DFT results

Q: What does r2SCAN meta-GGA give for BiCaO3 (P2_1/c)?
A: The theoretical smallest direct gap is 1.553 eV.

Q: What does mBJ give for CaGaO6SrTa (I-4) (+2.4% biaxial strain in the (001) plane)?
A: The theoretical smallest direct gap is 5.391 eV.

Task: estimate the B3LYP result for AlN.
Answer: theoretical smallest direct gap 6.164 eV
Experiment gives it a band gap of 6.3 eV (direct).

Q: What does GW (G0W0@PBEsol) give for rutile GeO2 (P4_2/mnm) (started as Pnnm)?
A: The theoretical smallest direct gap is 3.092 eV.
When GeO2 (P42/mnm) is measured, the band gap is 4.68 eV (rutile).

Task: estimate the DFT-LDA result for MgO2Zn (Pmn2_1) (+0.8% biaxial strain in the (001) plane).
Answer: theoretical smallest direct gap 1.739 eV
In experiments on MgO2Zn (alloy, P63mc), the band gap is 4.5 eV (film).

Q: What does HSE06@PBE give for AlAs6Ga5 (Cm) (-1.5% biaxial strain in the (001) plane)?
A: The theoretical smallest direct gap is 1.183 eV.

Task: estimate the HSE06@PBE result for WMoTe4 (P-6m2).
Answer: theoretical smallest direct gap 1.464 eV

Task: estimate the LDA+U result for SrCaTiSnO6 (Pmmm).
Answer: theoretical smallest direct gap 3.363 eV

Q: What does DFT-LDA give for ScAlO3 (R3c) (at 2 GPa)?
A: The theoretical smallest direct gap is 4.872 eV.

Q: What does DFT (PBEsol) give for Cd2SSe (R3m)?
A: The theoretical smallest direct gap is 0.567 eV.

Q: What does AM05 give for Al2GeO7Si (Cm)?
A: The theoretical smallest direct gap is 3.760 eV.

Task: estimate the HSE06 hybrid DFT result for Pb4SSe3 (P4/mmm) (-1.5% uniaxial strain along [001]).
Answer: theoretical smallest direct gap 0.468 eV

Q: What does DFT (PBE) give for GaN5Sc4 (C2/m) (on the lattice of Sc4InN5)?
A: The theoretical smallest direct gap is 1.301 eV.

Task: estimate the PBE0@PBE result for corundum-type In2O3 (R-3c) (+1.5% uniaxial strain along [0001]).
Answer: theoretical smallest direct gap 3.359 eV
In experiments on unstrained In2O3 (cubic, Ia-3), the band gap is 2.8 eV.

Q: What does HSE06@PBE give for cubic perovskite AlLaO3 (-1.2% biaxial strain in the (111) plane)?
A: The theoretical smallest direct gap is 5.298 eV.
In the lab, unstrained AlLaO3 (perovskite, R-3c) shows a band gap of 5.6 eV.

Q: What does PBEsol0 give for CaTiO3 (Pm-3m)?
A: The theoretical smallest direct gap is 4.501 eV.
Experiment gives CaTiO3 (orthorhombic perovskite, Pnma) a smallest direct gap of 3.5 eV (Gamma-Gamma, approximate).

Q: What does DFT (PBEsol) give for cubic perovskite GaLaO3?
A: The theoretical smallest direct gap is 3.562 eV.
Measurements on GaLaO3 (Pnma) find a band gap of 4.4 eV.

Q: What does HSE06@PBE give for C5Hf2Si3 (P3m1)?
A: The theoretical smallest direct gap is 2.152 eV.

Q: What does PBE0 give for Pb4S3Se (R-3m)?
A: The theoretical smallest direct gap is 1.245 eV.

Q: What does DFT (PBEsol) give for a sheet of PtS4Sn?
A: The theoretical smallest direct gap is 1.748 eV.

Task: estimate the MS2 result for GaIn3O6 (R3).
Answer: theoretical smallest direct gap 1.403 eV

Task: estimate the GW (G0W0@PBE) result for zinc-blende InP (F-43m).
Answer: theoretical smallest direct gap 1.288 eV
Experiment gives InP (F-43m) a band gap of 1.35 eV (300 K).

Q: What does HSE03 give for C2SbTa (R3m)?
A: The theoretical smallest direct gap is 1.892 eV.

Task: estimate the LDA (VWN) result for BaO6PbTi2 (P4/mmm) (on the lattice of SrPbTi2O6).
Answer: theoretical smallest direct gap 1.907 eV